| formula | space group | case | method | remark | result | lab value |
|---|---|---|---|---|---|---|
| SrZn3Ag2 | P6/mmm | - | vdW-DF-cx | - | density of states within about 0.2 eV of the Fermi level 0.472 states/eV per atom | - |
| NbRhCoZn | I-4m2 | at 20 GPa | HSE06 | - | density of states within about 0.2 eV of the Fermi level 0.268 states/eV per atom; mean Fermi velocity 6.740 10⁵ m/s | - |
| hexagonal Si3C | P63mc | constrained to the Ge3C lattice | r²SCAN | - | density of states within about 0.2 eV of the Fermi level 0.086 states/eV per atom | - |
| monoclinic FeC2N2S2 | C2/m | [100] axis strained by +1.5%, remaining dimensions unchanged | LDA | not the ground state | density of states within about 0.2 eV of the Fermi level 0.641 states/eV per atom; spin polarisation near the Fermi level -83.67 %; largest spin moment on one atom 3.359 μB | unstrained FeC2N2S2 (C2/m): ordered moment 4.95 μB (for Fe, 10 K, neutron powder diffraction) |